DFT results

Ti$_6$N (P$\bar{3}$1m, no. 162), spin-paired calculation | DFT-r2SCAN | atomic volume 15.4 Å³ per atom
La$_3$MgN (Pm$\bar{3}$m, no. 221) | DFT-r2SCAN | atomic volume 27.8 Å³ per atom
Zn$_3$(AsO$_4$)$_2$ (P2$_1$/c, no. 14) | r²SCAN+rVV10 | atomic volume 13.0 Å³ per atom; vs measured: volume = 13.25 Å³/atom (diffraction)
Nd$_2$Mo$_3$O$_{12}$ (Pbcn, no. 60) | DFT-r2SCAN | atomic volume 22.9 Å³ per atom
VCrC$_2$ (P4/mmm, no. 123) | DFT-PBEsol | atomic volume 8.5 Å³ per atom
Ca$_7$CuNb$_8$F$_{48}$ (P$\bar{1}$, no. 2) | DFT-r2SCAN | atomic volume 17.8 Å³ per atom
Hf2TiN2 (P63mc) | DFT-r2SCAN | atomic volume 12.9 Å³ per atom
MnAuO$_2$ (C2/m, no. 12) | r²SCANh | atomic volume 12.5 Å³ per atom
Na$_2$UTiO$_6$ (P2$_1$/c, no. 14) | DFT-r2SCAN | atomic volume 12.2 Å³ per atom
Pr$_2$Hf$_2$O$_7$ pyrochlore | DFT-r2SCAN | atomic volume 14.0 Å³ per atom
ZrTi$_6$Sn$_4$ (R$\bar{3}$m, no. 166) | r²SCAN+rVV10 | atomic volume 19.3 Å³ per atom
CaNi$_3$Al$_2$ (Cmmm, no. 65) | DFT-r2SCAN | atomic volume 14.9 Å³ per atom
HfCr$_2$ (Fd$\bar{3}$m, no. 227) | DFT-r2SCAN | atomic volume 15.7 Å³ per atom
SrCaGe (Pnma, no. 62) | DFT-HSE06 | atomic volume 30.9 Å³ per atom; vs measured: volume = 30.77 Å³/atom (diffraction)
InMo$_3$S$_3$ (P6$_3$/m, no. 176) | r²SCAN+rVV10 | atomic volume 19.9 Å³ per atom
Cu$_2$ZnSiTe$_3$S (Cm, no. 8) | DFT-HSE06 | atomic volume 24.5 Å³ per atom
Ba$_8$Bi$_5$S (I$\bar{4}$, no. 82) | DFT-r2SCAN | atomic volume 41.9 Å³ per atom
Ba$_7$Cu$_{24}$MgO$_{32}$ (Cm, no. 8) | r²SCAN+U | atomic volume 14.5 Å³ per atom
Tm$_2$O$_2$Se (P$\bar{3}$m1, no. 164) | DFT-r2SCAN | atomic volume 16.3 Å³ per atom
Mg3CdSe4 (C2/m) | r²SCAN+rVV10 | atomic volume 20.9 Å³ per atom
Li2HfSe3 (C2/m) | r²SCAN+rVV10 | atomic volume 20.2 Å³ per atom
SrCd$_2$P$_2$ (P$\bar{3}$m1, no. 164) | DFT-r2SCAN | atomic volume 24.0 Å³ per atom
Ca3Hf2O7 (Ccce) | DFT-r2SCAN | atomic volume 13.5 Å³ per atom
Ba$_7$CdTa$_{32}$O$_{88}$ (P312, no. 149) | DFT-r2SCAN | atomic volume 13.4 Å³ per atom
CuSbSe (C2/m, no. 12) | r²SCAN+rVV10 | atomic volume 24.8 Å³ per atom
SrRh$_2$Al$_3$ (Cmcm, no. 63) | DFT-r2SCAN | atomic volume 18.9 Å³ per atom
RbMoSbO$_6$ (Ima2, no. 46) | DFT-HSE06 | atomic volume 15.5 Å³ per atom
NaLuCl$_4$ (Pbcn, no. 60) | DFT-r2SCAN | atomic volume 27.0 Å³ per atom
Cu$_2$HgS$_3$ (Imm2, no. 44) | DFT-r2SCAN | atomic volume 19.8 Å³ per atom
Nb2Ru (P-3m1) | DFT-r2SCAN | atomic volume 16.4 Å³ per atom
BaCu$_2$SnS$_4$ (P3$_1$21, no. 152) | r²SCANh | atomic volume 23.1 Å³ per atom
wurtzite-derived Zn$_3$MoN$_4$ | DFT-r2SCAN | atomic volume 12.1 Å³ per atom; vs measured: volume = 12.33 Å³/atom (295 K, diffraction)